DFT results

formula & space group & case & functional & remark & volume [Å³ per atom] & expt. \\
\hline
AlBCSe & P3m1, No. 156 & - & rVV10 & - & 12.8 & - \\
pyrite-type platinum diarsenide & - & - & rev-vdW-DF2 & - & 18.6 & volume 17.70 Å³/atom (diffraction) \\
Hf3CN2 & Fmmm & - & PET-OMat-S (machine-learned potential) & - & 12.0 & - \\
Cr$_{3}$NiO$_{6}$ & R3, No. 146 & - & CHGNet 0.3.0 (machine-learned potential) & not the ground state & 10.1 & - \\
ordered Sn$_{0.5}$Ge$_{0.5}$Te & P4/nmm, No. 129 & - & rev-vdW-DF2 & - & 29.8 & - \\
CuCr$_{2}$Se$_{4}$ & Fd$\bar{3}$m, No. 227 & - & SevenNet-l3i5 (machine-learned potential) & - & 20.1 & volume 19.72 Å³/atom (293 K, diffraction) \\
K$_{2}$SrH$_{2}$Br$_{2}$ & P4/mmm, No. 123 & - & r²SCAN+D3(BJ) & - & 31.8 & - \\
ordered CdTe$_{0.75}$S$_{0.25}$ & Cm, No. 8 & - & r²SCAN+rVV10 & - & 32.1 & - \\
titanium dibromide & Fm$\bar{3}$m, No. 225 & - & PBE & - & 24.7 & - \\
rock-salt magnesia & - & -1.6% uniaxial strain along [111] & rigid-ion Morse (force field) & - & 9.5 & unstrained MgO (Fm-3m): volume 9.31 Å³/atom (296 K, diffraction) \\
TaRu$_{3}$ & Pm$\bar{3}$m, No. 221 & +0.5% uniaxial strain along [110] & PBEsol & - & 14.3 & - \\
LiMnF4 & I41/amd & - & PBE+U & not the ground state & 11.8 & - \\
BaSrHf2O6 & Cmmm & - & MACE-MPA-0 (machine-learned potential) & - & 14.5 & - \\
KNiP3O9 & R3 & - & PBE+U & - & 15.3 & volume 14.58 Å³/atom (diffraction) \\
SnGe$_{2}$SeTe$_{2}$ & P$\bar{3}$m1, No. 164 & - & PET-OMat-S (machine-learned potential) & - & 27.3 & - \\
Ag$_{3}$Cu$_{3}$Sn$_{2}$ & Pmm2, No. 25 & - & MACE-MPA-0 (machine-learned potential) & - & 17.1 & - \\
ordered Si$_{0.5}$Ge$_{0.5}$ & P6$_{3}$/mmc, No. 194 & - & GFN1-xTB (tight binding) & - & 18.6 & - \\
ordered SnPtS$_{0.5}$Se$_{3.5}$ & P3m1, No. 156 & - & rev-vdW-DF2 & - & 22.9 & - \\
Nb5N6 & P63/mcm & - & PBEsol & - & 10.9 & volume 11.02 Å³/atom (diffraction) \\
ruthenium(VIII) oxide & C2/c, No. 15 & +0.75% biaxial strain in the (100) plane & rev-vdW-DF2 & - & 15.5 & - \\
half-Heusler YNiBi & - & +1.5% biaxial strain in the (001) plane & PBE & - & 23.2 & - \\
ordered In$_{0.75}$Al$_{0.25}$N & Cm, No. 8 & +1.5% biaxial strain in the (001) plane & RPBE & - & 15.3 & - \\
NbAg & Pmma, No. 51 & - & rev-vdW-DF2 & - & 17.5 & - \\
GaAlSe$_{3}$ & Pmn2$_{1}$, No. 31 & - & PBE & - & 27.8 & - \\